Computed values

With GGA-PBEsol, we obtain for Ag2MgGeS4 (Ama2) a density of 4.201 g/cm³, a mean distance to the closest neighbouring atom of 2.321 angstrom, a unit-cell parameter a of 8.041 angstrom, a unit-cell edge length b of 7.971 angstrom and a unit-cell edge length c of 10.88 angstrom.

Calculations on La2YLuO6 (P3m1) with GGA-PBE yield a theoretical E_g^dir of 3.568 eV.

Calculations on Sn2SSe (P4/mmm) (at 2 GPa) with PET-MAD-S 1.6 (machine-learned potential) yield a volume per atom of 25 Å³ per atom.

Calculations on Sr2SnS4 (Ama2) (+1.2% biaxial strain in the (010) plane) with GGA-PBEsol yield a harmonic average of the effective mass of holes over crystal directions of 0.842 m0, a strain energy of 1.815 meV per atom and an average in-plane stress (tensile positive) of 0.964 GPa.

With GGA-PBEsol, we obtain for a two-dimensional (2D) nanosheet of Zn2PBr (+1.5% uniaxial strain along a shortest lattice vector) a strain energy of 1.151 meV per atom and a uniaxial membrane stress (negative in compression) of 0.788 N/m.

Experiment gives SrLaAlO4 (I4/mmm) a refractive index of 1.9865 (at 589 nm, greatest principal value). Experiment gives SrLaAlO4 (tetragonal, I4/mmm) an electronic permittivity of 4.2 (along c, infrared reflectance). Calculations on strontium lanthanum aluminate (I4mm) with GGA-PBEsol yield a lowest optical-branch frequency at the BZ center (negative for an imaginary mode) of 119.8 cm-1, a direction-averaged optical dielectric constant of 4.356, a long-wavelength index of refraction (isotropic average) of 2.087 and a birefringence (n_e − n_o) of 0.023.

In experiments on CdCr2S4 (spinel, Fd-3m), the optical gap is 1.6 eV (300 K, approximate). Calculations on spinel cadmium chromium sulfide (no spin) with rSCAN yield a theoretical electronic band gap of 0.0 eV.

Experimentally, Te (P3221) has a highest zone-centre phonon of 142 cm⁻¹ (crystalline tellurium, Raman scattering). Calculations on trigonal Te (P3221) with WC (remark: without LO-TO splitting) yield a highest Γ-point phonon frequency of 124 cm-1.

Calculations on La2LuAlO6 (C2/m) (-0.8% uniaxial strain along [001]) with r2SCAN meta-GGA yield a volume per atom of 13 Å³ per atom.

In experiments on unstrained Si3N4 (beta, P63/m), the highest zone-centre phonon is 1045 cm⁻¹ (ceramic, 300 K, micro-Raman). With GGA-PBEsol, we obtain for beta-silicon nitride (+0.8% biaxial strain in the (0001) plane) (remark: without LO-TO splitting) a highest Γ-point phonon frequency of 1026 cm-1.

With GGA-PBE, we obtain for Zn3InGaO6 (R3m) (+1% uniaxial strain along [0001]) a unit-cell parameter a of 3.329 angstrom, a unit-cell edge length c of 42.47 angstrom, a density of 5.826 g/cm³, a mean distance to the closest neighbouring atom of 2.009 angstrom, a smallest first-neighbour distance of oxygen of 1.922 angstrom and a longest O bond length in the first coordination shell of 2.220 angstrom.

Calculations on MnFe2Ni9 (P-3m1) with MEAM (force field) yield a bulk modulus of 182 GPa.

Experimentally, Rb2TeCl6 (Fm-3m) has a = 10.25 Å (K2PtCl6 type (J1_1)) and a density of 3.15 g/cm³ (K2PtCl6 type, 298 K, pycnometry). Calculations on K2PtCl6-type rubidium hexachlorotellurate with GGA-PBEsol yield a unit-cell parameter a of 10.22 angstrom, a density of 3.182 g/cm³ and a mean distance to the closest neighbouring atom of 2.784 angstrom.

Calculations on GaAlBN3 (P63mc) with PBE+D3(BJ) yield a volume per atom of 13 Å³ per atom.

With PET-MAD-S 1.6 (machine-learned potential), we obtain for TaMo5N6 (C2/m) (-2.4% uniaxial strain along [010]) a strain energy of 6.251 meV per atom and a uniaxial tensile stress (negative in compression) of -8.341 GPa.

With r2SCAN meta-GGA, we obtain for Pb3HfSn2O9 (Cmmm) a density of 9.527 g/cm³, a mean distance to the closest neighbouring atom of 2.188 angstrom, a unit-cell parameter a of 5.781 angstrom, a unit-cell edge length b of 17.36 angstrom, a unit-cell edge length c of 4.105 angstrom and an average distance from the Sn site to its 6 nearest neighbors of 2.044 angstrom.

With GGA-PBEsol, we obtain for Ru2CoNiAl4 (R-3m) a heat of formation of -0.7 eV/atom.

With r2SCAN meta-GGA, we obtain for LiGaMo2O8 (P-1) (-3.6% biaxial strain in the (010) plane) an ε_s of 10.

With PET-MAD-S 1.6 (machine-learned potential), we obtain for Ag2GaAlS4 (Aem2) a bulk modulus of 59 GPa.

Calculations on CaYSbS (P4/mmm) with GGA-PBEsol yield a density of 4.511 g/cm³, a mean distance to the closest neighbouring atom of 2.951 angstrom, a unit-cell parameter a of 4.199 angstrom, a unit-cell edge length c of 5.902 angstrom and an average distance from the Sb site to its 6 nearest neighbors of 2.963 angstrom.

With DFT-LDA, we obtain for SiGe2C (P3m1) a volume per atom of 16 Å³ per atom.

Calculations on ScInO3 (R3c) with DFT-LDA yield a heat of formation of -2.8 eV/atom.

Calculations on a two-dimensional (2D) nanosheet of NbWS4 (+3% biaxial strain in its plane) with GFN1-xTB (tight binding) yield an electronic density of states near the Fermi level (within about 0.2 eV) of 0.917 states/eV per atom, a strain energy of 16.98 meV per atom and an average in-plane stress (tensile positive) of 2.625 N/m.

Calculations on FeCo3PtNi3 (P-4m2) with MACE-MPA-0 (machine-learned potential) yield a volume per atom of 12 Å³ per atom.

Calculations on CdGeTe2 (I4/mcm) with rev-vdW-DF2 yield a heat of formation of 0.0 eV/atom.

With HSE06 hybrid DFT, we obtain for HfPtS2Se2 (P2/m) a theoretical E_g^dir of 1.523 eV.

Calculations on Ga3AlO6 (R3) (+1.5% biaxial strain in the (0001) plane) with GGA-PBE yield a harmonic average of the effective mass of holes over crystal directions of 1.727 m0, a strain energy of 5.818 meV per atom and an average in-plane stress (tensile positive) of 6.552 GPa.

With HSE06@PBE, we obtain for MgCdSSe (Pmm2) a theoretical electronic band gap of 2.6 eV.

With RPBE, we obtain for orthorhombic nickel germanide (+2.25% shear strain between [010] and [001]) a theoretical electronic band gap of 0.0 eV.

When unstrained Cu2CdSnSe4 (I-42m) is measured, the band gap is 0.96 eV. Calculations on stannite Cu2CdSnSe4 (I-42m) (-0.5% biaxial strain in the (001) plane) with PW91 yield a theoretical electronic band gap of 0.0 eV.

Calculations on LiInO2 (P4/nmm) with PBE+D3(BJ) yield a unit-cell parameter a of 3.324 angstrom, a unit-cell edge length c of 8.366 angstrom, a density of 5.525 g/cm³, a mean distance to the closest neighbouring atom of 1.985 angstrom, a smallest first-neighbour distance of indium of 1.974 angstrom and a longest In bond length in the first coordination shell of 2.384 angstrom.

With r2SCAN meta-GGA, we obtain for SrMnNO2 (P4/mmm) an electronic density of states near the Fermi level (within about 0.2 eV) of 0.176 states/eV per atom, a spin polarization around the Fermi energy of 99.95 % and a maximum atom-resolved spin moment of 2.876 Bohr magnetons.